Within optB88-vdW, CrPI (P6̄m2) is found to have a V/N of 26 Å³ per atom.
Within rVV10, 2H-WS2 (P63/mmc) (+1.5% biaxial strain in the (0001) plane) is found to have an a of 3.262 Å, a c of 12.40 Å, a theoretical density of 7.208 g/cc, a mean nearest-neighbour distance of 2.451 Å, a shortest W–neighbor distance in the first coordination shell of 2.451 Å and a longest W bond length in the first coordination shell of 2.451 Å. Measurements on unstrained WS2 (P63/mmc) find a = 3.159 Å (synchrotron powder XRD). Measurements on unstrained WS2 (hexagonal, P63/mmc) find a density of 7.6 g/cm³ (298 K).
LuMn2AlAs (I4mm) was studied in r²SCAN, where its N(E) within ~0.2 eV of EF equals 0.541 states/eV per atom, its spin polarization near the Fermi level equals -26.85 % and its maximum spin magnetic moment on a single atom equals 2.590 μ_B.
SnHfO₄ (Cmmm) ([001] axis strained uniaxially by -1.2%) was studied in GGA-PBEsol, where its V/N equals 12 Å³ per atom.
Within r²SCAN, Ti3Nb2Cu5 (P3m1) (at 10 GPa) is found to have an a of 2.684 Å, a c of 22.15 Å, a theoretical density of 7.776 g/cc, a mean nearest-neighbour distance of 2.588 Å and an average nearest-neighbor distance at the 12-coordinate Nb site of 2.852 Å.
Within MACE-MPA-0 (machine-learned potential), TiSnPb₂O₆ (Imm2) is found to have a V/N of 14 Å³ per atom.
Within GGA-PBE, Zn₃HgCdTe₅ (Cm) (Cm site ordering, fraction of unlike pairs = 67%) is found to have a V/N of 32 Å³ per atom.
Within GGA-PBE, Ta₂LiKSe₆ (R3) is found to have a calculated lowest direct bandgap of 0.797 eV.
A sheet of BiSbS3 was studied in GGA-PBE, where its electron affinity (EA) equals 5.1 eV.
InSc₂N₃ (P3̄m1) ([0001]–[11̄00] shear strain: +2.4%) was studied in GGA-PBEsol, where its hole effective mass (harmonic mean over directions) equals 0.407 m₀.
Within PET-OMAD-S (machine-learned potential), MoW₂ZrN₄ (P3m1) is found to have a second-order elastic constant C44 of 273.0 GPa, a polycrystalline Poisson's ratio ν (Hill average) of 0.230, a polycrystalline longitudinal sound velocity of 7.053 km/s, a transverse sound velocity vt of the polycrystalline aggregate of 4.177 km/s and a Debye temperature from elastic constants of 631.5 K.
Co₃Fe (Pmm2) (+1% biaxial strain parallel to (001)) was studied in rev-vdW-DF2, where its magnetic moment equals 1.8 μB/atom.
YGa₂InN₄ (P4̄2m) was studied in GW (G0W0 from PBE), where its calculated lowest direct bandgap equals 2.105 eV.
ReB₄ (Immm) was studied in GGA-PBE, where its ΔHf equals -0.1 eV/atom.
Within PET-OMat-S (machine-learned potential), HfNb6N7 (R-3m) is found to have a V/N of 11 Å³ per atom.
GeTe (P6₃/mmc) was studied in GGA-PBE, where its energy relative to the rock-salt phase equals 51.94 meV/atom.
Al₃Cu₂ (P3̄m1) (+1.6% biaxial strain parallel to (0001)) was studied in r²SCAN, where its wavenumber of the lowest-lying optical phonon at the Brillouin zone centre (negative if imaginary) equals 115.3 cm⁻¹.
VCrO₄-III was studied in LDA, where its magnetic moment equals 0.5 μB/atom.
GaTlSeTe (Pm) was studied in GGA-PBEsol, where its V/N equals 28 Å³ per atom.
A nanosheet of ordered Hf₀.₇₅Ti₀.₂₅S₂ (biaxial in-plane strain ε = -2%) was studied in GGA-PBE, where its calculated bandgap energy equals 0.4 eV.
Within PBE+U, Fe₂Ca₄SrO₈ (I4/mmm) is found to have a ΔHf of -2.6 eV/atom.
VTaTi₂Si₈ (C222) was studied in GGA-PBEsol, where its N(E) within ~0.4 eV of EF equals 0.314 states/eV per atom.
Ge₅Si₇ (Cm) (+0.5% biaxial strain parallel to (001)) was studied in Tersoff (force field), where its V/N equals 21 Å³ per atom.
Within GGA-PBE, B1 NdTe is found to have a bulk modulus B0 of 52 GPa.